DFT results

Q: What does r²SCAN give for hexagonal Pd$_2$Ge (P$\bar{6}$2m)?
A: The ΔE$_f$ is -0.52 eV per atom.

Task: estimate the Boltzmann equation in r2SCAN+U result for Ca2TaMoO6 (P21/c) (temperature: 300, grain: 50) (remark: without scattering by spins).
Answer: Tr(κ$_{ph}$)/3 at 300 K from the phonon Boltzmann equation at the r2SCAN+U level 6.42 W/mK, smallest principal value of the lattice thermal conductivity tensor at 300 K from the Boltzmann transport equation with r²SCAN+U 6.13 W/mK, lattice thermal conductivity anisotropy κ$_{max}$/κ$_{min}$ at 300 K (r2SCAN+U, BTE) 1.10 and average κ$_{lat}$ (r2SCAN+U, 300 K, grain size 50 nm) 3.7 W/mK

Task: estimate the vdW-DF-cx result for Sr2PtGa (Amm2).
Answer: volume 28.0 Å^3/atom

Q: What does r2SCANh give for CuNiMnO$_4$ (Imma)?
A: The volume is 10.0 Å^3/atom.

Task: estimate the r²SCAN result for Sc$_3$Cu$_4$Ga$_4$ (Immm).
Answer: ΔE$_f$ -0.46 eV per atom

Q: What does r²SCAN give for Nb$_2$O$_5$ (niobium(V) oxide) (C2)?
A: The computed minimum vertical gap between the valence and conduction bands is 2.91 eV.
Experimentally, Nb2O5 (orthorhombic, Pbam) has a band gap of 3.5 eV.

Q: What does r2SCAN with the coupling to phonons give for YMg$_2$In$_3$ (Cmmm)?
A: The Sommerfeld constant from r2SCAN with any spin-orbit coupling correction included is 6.96 mJ/(mol K²).

Q: What does Boltzmann equation in the hybrid HSE06, with Sr's mass set to 54.9 give for SrCa3O4 (C2/m) (temperature: 300, mass of: Sr, mass: 54.9)?
A: The off-diagonal share of the phonon thermal conductivity at 300 K in an HSE06 BTE calculation with the mass of one atomic species changed is 4.00 %, the HSE06-BTE ratio of four-phonon to total scattering for heat-conducting modes at T = 300 K, with the mass of one atomic species altered is 10.0 %, the κ$_L$-weighted median phonon MFP at 300 K (HSE06 BTE, one element's atomic mass modified) is 27.2 nm, the a-axis lattice thermal conductivity at 300 K (BTE, HSE06, atomic mass of one element modified) is 9.67 W/mK, the b-axis lattice thermal conductivity κ$_{lat}$ at 300 K with mass substitution on one element (HSE06, phonon BTE) is 11.13 W/mK and the lattice thermal conductivity along the c axis at 300 K (BTE, HSE06) with the atomic mass of one element altered is 8.70 W/mK.

Q: What does r²SCAN give for spinel magnesium chromite?
A: The incompressibility is 188 GPa.
Measurements on MgCr2O4 (Fd-3m) find a bulk modulus of 182.5 GPa (normal spinel, literature compression study).

Q: What does r2SCAN+D4 give for ZnAl (R$\bar{3}$m)?
A: The shear modulus is 31 GPa and the E-modulus is 85 GPa.

Q: What does r2SCAN+DMFT at 600 K with J = 1.2 eV and a fixed double counting give for L12 MnNi$_3$ (j: 1.2, double counting: fixed, bands: r2scan, kelvin: 600)?
A: The resistivity change with the assumed scattering rate scaled by 0.1 is 32 %, the DMFT power factor in the paramagnetic state at 600 K is 2.4 μW/(cm K²) and the paramagnetic DMFT electronic thermal conductivity at 600 K is 22.8 W/mK.

Q: What does r2SCAN+U give for AlCrO$_3$ (C2/c)?
A: The incompressibility is 171 GPa.

Task: estimate the r²SCAN result for La$_6$MoO$_{12}$ (R$\bar{3}$).
Answer: high-frequency dielectric constant ε$_∞$ (r2SCAN) 4.60

Task: estimate the r2SCAN, from the optical spectrum result for Ni19Ge12 (C2).
Answer: ħω_p (Drude) 2.97 eV

Task: estimate the r²SCAN result for TiPt2Cu (I4/mmm).
Answer: Fermi velocity (RMS average) 5.45 10⁵ m/s, ħω_p,a 3.98 eV, ω$_p$,b 3.98 eV and c-axis plasma frequency 6.21 eV

Task: estimate the r2SCAN+rVV10 result for Na2ZnSnO4 (P2/m).
Answer: shear modulus 66 GPa and E-modulus 166 GPa